Computed values

At the HSE06@PBE level, tetragonal Na2CaOF2 (P4/mmm) (uniaxially strained by +0.5% along [001]) shows a calculated smallest direct gap of 3.780 eV. According to PBE+D3(BJ), Al3B5Sb8 (Pm) has a calculated band gap of 0.0 eV. According to PBEsol, tetragonal TiWRu2 (P4/mmm) has a formation energy of -0.3 eV per atom. At the PBE level, Li2Pb (Fd-3m) (on the lattice of Ga2Pb) (remark: without LO-TO splitting) shows a highest zone-center phonon frequency of 396 cm⁻¹. At the PBE level, Ta4WVC6 (P3m1) (-1.2% biaxial strain in the (0001) plane) shows a density of states within about 0.4 eV of the Fermi level of 0.377 states/eV per atom, an energy relative to the unstrained cell of 6.200 meV/atom and a mean in-plane stress, positive in tension of -7.493 GPa. At the PBEsol level, cubic nickel (Im-3m) (pressure: 4.5 GPa) shows a mean Fermi velocity of 2.571 10⁵ m/s, a largest spin moment on one atom of 0.488 μB and an enthalpy relative to the hcp structure of 74.82 meV/atom. Experiment gives Ni (Fm-3m) at ambient pressure an ordered moment of 0.6 μB (for Ni, reduced to saturation at 0 K). At the RPBE level, Ni4TiSiO8 (F-43m) shows a net magnetic moment of 0.6 μB per atom. According to r2SCAN, monoclinic In2AlPSb2 (C2/m) has a density of states within about 0.4 eV of the Fermi level of 0.276 states/eV per atom.